[r2SCAN+D3(BJ)] ClPTa (#8): volume = 19 Å³/atom
[DFT-PBEsol] ordered Ge0.375Si0.625 (#25): volume = 21 Å³/atom
[MACE-MPA-0 (machine-learned potential)] C3SiTa3Zr (#160) (remark: without LO-TO splitting): top optical phonon = 615 cm-1
[PBEsol+SOC] Al3Fe4Mn (#123): largest spin moment on one atom = 1.774 μB, largest orbital moment on one atom, in size = 0.016 μB
[TPSS] B4NbTi2 (#71): reflectance at 589 nm = 51.36 %, refractive index at 589 nm = 3.491, extinction coefficient at 589 nm = 2.922, refractive index at 193 nm = 2.014, extinction coefficient at 193 nm = 2.322
[CHGNet 0.3.0 (machine-learned potential)] Cr3Mo3Si2 (#148), uniaxially strained by +2% along [1-100], zero transverse strain: energy relative to the unstrained cell = 4.480 meV/atom, uniaxial stress, positive in tension = 5.233 GPa
[DFT-r2SCAN] SrSiF (R-3m): energy of formation = -2.3 eV/atom
[DFT-HSE06] RbRhS2 (#160), constrained to the CsRhS2 lattice: theoretical band gap = 2.2 eV
[PBE0] AuBr4Tl (#12): theoretical smallest direct gap = 2.535 eV
[DFT-PBEsol] B2Co2La (#139): energy of formation = -0.5 eV/atom
[HSE06+BSE] Rn (P63/mmc): binding energy of the lowest direct exciton = 1.093 eV, energy of the lowest bright exciton = 4.972 eV, refractive index at 589 nm with excitons = 1.694
[vdW-DF] NiSe3Sn (#12): mean electron mass = 0.44 m_e
[WC] ScNbO4 (scandium orthoniobate) (#65), under uniaxial strain of -1.6% in the [100] direction: theoretical band gap = 2.2 eV; vs observed: unstrained ScNbO4 (monoclinic wolframite-type, P2/c): band gap 4.8 eV (powder, UV-vis diffuse reflectance)
[DFT-r2SCAN] Cs3F6Sb (#146), constrained to the Rb3SbF6 lattice: hole mass (harmonic mean over directions) = 3.897 m_e
[DFT (LDA)] Ni5Pd (#189), constrained to the MnNi5 lattice: net moment = 0.6 μB/atom
[MACE-MPA-0 (machine-learned potential)] PuCo2Si2 (Fmmm), +1.5% uniaxial strain along [100]: volume = 15 Å³/atom